DFT results

crystal	space group	case	experiment	theory	remark	result
RbKCdS2	I-4m2	-	-	PBEsol+D3(BJ)	doubtful: it includes the strain energy of another functional's geometry	heat of formation -0.8 eV atom⁻¹
TaTiW6	P4/mmm	-	-	r2SCAN meta-GGA	-	heat of formation -0.1 eV atom⁻¹
Cl2I4Rb2Zr	C2/m	biaxially strained by +1.5% in the (001) plane, cell otherwise fixed	-	HSE06 hybrid DFT	-	calculated band gap 3.0 eV
Ga2GeN4Zn	I-42m	(001) in-plane biaxial strain of +4.5%	unstrained Ga2GeN4Zn (alloy, P63mc): band gap = 3.02 eV	LDA+U	-	calculated band gap 1.4 eV